DD-r2SCANH run on orthorhombic ZnPInS₄ [Imma] finished: calculated Eg^dir = 1.775 eV
PET-OMAD-S (machine-learned potential) run on rhombohedral ordered IrAsSe₀.₇₅S₀.₂₅ [R3] finished: bulk modulus B = 161 GPa
SevenNet-l3i5 (machine-learned potential) run on monoclinic CoPt₂Ni [P2/m], -1.2% biaxial strain in the (001) plane finished: ΔE vs. the undeformed cell = 5.497 meV per atom, ⟨σ∥⟩ (tension positive) = -5.616 GPa
PBEsol+SOC run on FePtNi10 [C2/m] finished: magnetization M = 0.78 μB/atom
rVV10 run on orthorhombic nitrosyl fluoride [P2₁2₁2₁], at 1.5 GPa (remark: doubtful: the cells may differ in a second way, such as a distortion that only some of them made, so their differences needn't come from the stated change) finished: calculated energy gap = 2.65 eV
PBE0 run on HIrSSe [R3m] finished: mean atomic volume = 18.6 Å^3/atom
MACE-MPA-0 (machine-learned potential) run on rhombohedral ordered In₀.₅Al₀.₅P₀.₅Sb₀.₅ [R3m], -1.2% uniaxial strain along [1-100] finished: softest optical mode frequency at q = 0 (negative if unstable) = 31.47 1/cm
DFT (PBEsol) run on TmBi2O4Br [P4/mmm], +1.5% biaxial strain in the (001) plane finished: mean atomic volume = 17.1 Å^3/atom [lab value: unstrained TmBi2O4Br (P4/mmm): volume = 16.95 Å³/atom (diffraction)]
hybrid DFT (HSE06) run on rhombohedral WNbS₂Se₂ [R3m] finished: near-Fermi-level density of states (DOS, window half-width ≈ 0.2 eV) = 0.374 states/eV per atom
optB88-vdW run on trigonal TaTiMo₄ [P-3m1] finished: mean atomic volume = 16.1 Å^3/atom
DFT (PBEsol) run on tetragonal MgAuCu₂ [I-4m2] finished: calculated energy gap = 0.00 eV
PET-OMAD-S (machine-learned potential) run on tetragonal La₃AuZn₂ [P4/mmm] (remark: doubtful: it relaxed to a cell whose proportions differ from the given one's by over 8%) finished: mean atomic volume = 25.1 Å^3/atom